Simulation summary

crystal & symmetry & functional & formation energy [eV atom⁻¹] & observed \\
\hline
CdVO$_3$ & Pnma, no. 62 & r2SCAN+U & -2.06 & - \\
GdHfTa3C5 & Cm & r2SCAN meta-GGA & -0.69 & - \\
HfTiN2Br2 & Pmmn & r2SCAN+D3 & -1.75 & - \\
Lu$_2$ScAu$_2$ & P4/mbm, no. 127 & DFT-LDA & -0.71 & - \\
Rb2KInF6 & I4/m & HSE06 hybrid DFT & -2.85 & - \\
HfVF8 & Cccm & r2SCAN+rVV10 & -3.60 & - \\
Li$_2$BaMg$_2$Ge$_2$ & R$\bar{3}$m, no. 166 & DFT (PBE) & -0.44 & - \\
SrAgTeF & P4/nmm, no. 129 & HSE06 hybrid DFT & -2.10 & - \\
NiH2 & I41/amd & r2SCAN meta-GGA & 0.07 & - \\
ThPtIn$_2$ & Cmcm, no. 63 & r2SCAN meta-GGA & -0.77 & - \\
MgI$_2$ & Fm$\bar{3}$m, no. 225 & r2SCAN+rVV10 & -0.74 & MgI2 (P-3m1): formation enthalpy -364.1 kJ/mol (quoted from a thermochemical compilation) \\
NaLaVO$_4$ & I4mm, no. 107 & r2SCAN+U & -2.89 & - \\
Rh$_2$MnSi & R$\bar{3}$m, no. 166 & r2SCAN meta-GGA & -0.71 & - \\
RbBiF6 & P43 & r2SCAN meta-GGA & -2.39 & - \\
MgSe & P4$_2$/mnm, no. 136 & r2SCAN+rVV10 & -1.42 & MgSe (Fm-3m): formation enthalpy -293 kJ/mol (powder, tabulated experimental enthalpy) \\
CaCdSn & P$\bar{6}$2m, no. 189 & DFT (PBE) & -0.51 & - \\
Ca$_2$CuO$_3$ & Immm, no. 71 & HSE06+D3 & -2.35 & - \\
Cs$_3$PtF & R$\bar{3}$c, no. 167 & r2SCAN+rVV10 & -1.21 & - \\
BP & P63/mmc & r2SCAN meta-GGA & -0.08 & BP (phase not stated): formation enthalpy -27.6 kcal/mol, or -0.598 eV/atom (298 K, crystalline, fluorine bomb calorimetry) \\
Co$_2$F$_7$ & P$\bar{1}$, no. 2 & r2SCAN meta-GGA & -1.96 & - \\
La2Co3 & P-3m1 & r2SCAN meta-GGA & -0.03 & - \\
FeMo$_2$O$_6$ & P$\bar{4}$2$_1$m, no. 113 & r2SCAN+U & -1.91 & - \\
GaGeTe & R-3m & r2SCAN meta-GGA & -0.30 & - \\
FeP2O6 & C2/c & r2SCAN+U & -2.29 & - \\